La2GaSi2 in P4/mbm, No. 127
functional: HISS
remark: doubtful: the k-mesh, or the interpolation on it, may be too coarse
density of states within about 0.2 eV of the Fermi level: 0.399 states/eV per atom

half-Heusler TaIrSn
functional: GW (G0W0 from PBEsol)
calculated smallest direct gap: 2.131 eV
experimental value: smallest direct gap = 2.4 eV (powder, diffuse reflectance)

Ag2Ga2S3Te in C2, No. 5
functional: OFR2
hole mass (harmonic mean over directions): 0.312 m_e

CaMgZn in I4mm, No. 107
functional: HSE06 hybrid DFT
remark: doubtful: it relaxed to a cell whose proportions differ from the given one's by over 8%
lowest optical phonon at the zone centre (negative if imaginary): 138.0 cm⁻¹

CdIn2SiO6 in R-3
functional: HSE06 hybrid DFT
mean electron effective mass: 0.25 electron masses

TaIrRhZn in I-4m2, No. 119
functional: PET-OMat-S (machine-learned potential)
bulk modulus: 229 GPa

BaCaZn2Si2 in P-3m1, No. 164
functional: LAK
density of states within about 0.2 eV of the Fermi level: 0.165 states/eV per atom

Ga3TeSe2 in Cm, +1% biaxial strain in the (001) plane, other dimensions held
functional: PET-OMAD-S+D3(BJ) (machine-learned potential)
lowest optical phonon at the zone centre (negative if imaginary): 45.43 cm⁻¹

Sb4Se3 in R-3m, No. 166
functional: r2SCAN+D3(BJ)
lowest optical phonon at the zone centre (negative if imaginary): 25.83 cm⁻¹

chalcopyrite CdGeP2 in I-42d
functional: PBEsol+D3(BJ)
calculated band gap: 0.77 eV
experimental value: band gap = 1.8 eV (chalcopyrite, 298 K)

Li3MoO3F3 in R3, No. 146, ε_biax = -1% in the (0001) plane
functional: DFT (PBEsol)
lowest optical phonon at the zone centre (negative if imaginary): 157.2 cm⁻¹
mean electronic relative permittivity: 3.027
long-wavelength refractive index (mean over directions): 1.740
birefringence (extraordinary less ordinary index): -0.141

In2Ga3AsBi4 in Imm2, No. 44
functional: PET-OMat-S (machine-learned potential)
bulk modulus: 35 GPa

AuLaO2 in R-3m, No. 166
functional: DFT (PBEsol)
bulk modulus: 107 GPa

CuGaW2O6 in R3
functional: r2SCAN meta-GGA
volume: 10.4 Å³ per atom

K4InI3Br2 in C2/m, +3% uniaxial strain along [010], other dimensions held
functional: DD-r2SCANH
calculated band gap: 4.75 eV

Sc2HfInC in P4/mmm, No. 123
functional: MACE-MPA-0 (machine-learned potential)
formation energy: -0.63 eV per atom